- In4SbBi3 [P-43m]: HISS calculated E_gap 0.0 eV
- TaMo4 [I4/m], +1.2% (001) biaxial strain: DFT-LDA calculated E_gap 0.0 eV
- Zr2TiAu [P4/mmm]: DFT-LDA calculated E_gap 0.0 eV
- Hf2Zr2S5Te3 [Pm]: vdW-DF-cx calculated E_gap 0.0 eV
- Sc4GaAlN6 [Amm2]: HSE06 hybrid DFT calculated E_gap 1.7 eV
- Nb2V2CN3 [P3m1]: r2SCAN meta-GGA calculated E_gap 0.0 eV
- PtCoO2 [R-3m]: SCAN calculated E_gap 0.0 eV; vs observed: band gap 0 eV (delafossite 3R, metallic, no gap)
- Pb2CdI6 [P-31m], -2.25% (0001) biaxial strain: rVV10 calculated E_gap 1.8 eV